1. CrSiTe3 in R-3: LDA (remark: doubtful: it includes the strain energy of another functional's geometry) formation energy -0.04 eV per atom
2. Zn4Mg4S7Se in P3m1, #156: PBEsol+D3(BJ) (remark: doubtful: it includes the strain energy of another functional's geometry) formation energy -1.11 eV per atom
3. CuLi7 in Pmmm, #47: HSE06 (remark: doubtful: it includes the strain energy of another functional's geometry) formation energy 0.01 eV per atom
4. SnCdSTe in R3m, #160: PBEsol formation energy -0.35 eV per atom
5. SrNa2Se2 in P-3m1, #164: MACE-MPA-0+D3(BJ) (machine-learned potential) formation energy -1.51 eV per atom
6. Pb4SiC5 in R3m, #160: PET-OMat-S (machine-learned potential) (remark: doubtful: it includes the strain energy of another functional's geometry) formation energy 1.60 eV per atom
7. Ag3Co2Hf3 in P-62m, #189: PBEsol formation energy -0.24 eV per atom
8. Rh8Ru in I4/mmm, #139: vdW-DF3-opt1 (remark: doubtful: it includes the strain energy of another functional's geometry) formation energy 0.00 eV per atom
9. CaVS3 in Pnma: HSE06 formation energy -1.42 eV per atom
10. SnSr2Br8 in C2/m, #12: r2SCAN formation energy -1.72 eV per atom
11. Mo2W2S5Te3 in P3m1, #156: rev-vdW-DF2 formation energy -0.63 eV per atom
12. Nb3TaAsP3 in Cm, #8: PBEsol formation energy -0.99 eV per atom
13. ZrSr2O2Se2 in I4/mmm, #139: LDA formation energy -2.77 eV per atom
14. B2CS in I-42d: RPA@r²SCAN formation energy -0.33 eV per atom
15. TiTe2 in P6_3/mmc, #194: rev-vdW-DF2 formation energy -0.60 eV per atom [measured: TiTe2 (P-3m1): formation enthalpy = -50.9 kcal/mol, or -0.736 eV/atom]
16. SbIr7 in Fm-3m, #225: SevenNet-0 (machine-learned potential) formation energy 0.12 eV per atom
17. Cd7Se6Te in C2/m, #12: PET-OMat-S (machine-learned potential) formation energy -0.45 eV per atom
18. 2H-TaS2: HSE06+D3(BJ) (remark: doubtful: it includes the strain energy of another functional's geometry) formation energy -1.23 eV per atom [measured: formation enthalpy = -354 kJ/mol (powder, Kubaschewski's thermochemical tables)]
19. Zr2WSi2 in P4/mbm: HSE06 formation energy -0.83 eV per atom
20. Pt6In8Si in R-3: HSE06 formation energy -0.64 eV per atom
21. AlAgPtSc in F-43m, #216: PBEsol formation energy -0.77 eV per atom
22. PdSiS in Pca21: LDA (remark: doubtful: it includes the strain energy of another functional's geometry) formation energy -0.67 eV per atom
23. CaRbSbCl6 in P312, #149: MS2 (remark: doubtful: it includes the strain energy of another functional's geometry) formation energy -1.77 eV per atom
24. Sn3Ge7Si6 in R3m, #160: MACE-MPA-0 (machine-learned potential) formation energy 0.08 eV per atom
25. AuSb3O6 in P2/m, #10: SevenNet-l3i5+D3(BJ) (machine-learned potential) formation energy -0.94 eV per atom
26. C8H6N2O2Te4 in P-1: PBEsol+D3(BJ) (remark: doubtful: it includes the strain energy of another functional's geometry) formation energy 0.03 eV per atom
27. Ge3P4 in P-43m, #215: PET-OMat-S (machine-learned potential) formation energy 0.03 eV per atom
28. C6H22Br4N2Sn in P-1, #2: mBEEF (remark: doubtful: it includes the strain energy of another functional's geometry) formation energy -0.34 eV per atom
29. Cu4PtCo3 in P2/m, #10: MACE-MPA-0 (machine-learned potential) formation energy 0.07 eV per atom
30. CuMg2 in P-3m1, #164: PBEsol formation energy 0.12 eV per atom [measured: CuMg2 (Fddd): formation enthalpy = -0.1 eV/atom (298 K)]
31. ReLi2Br6 in P-31m, #162: r²SCAN+rVV10 (remark: not the ground state) formation energy -1.23 eV per atom
32. MgErIr4 in F-43m: PBEsol formation energy -0.46 eV per atom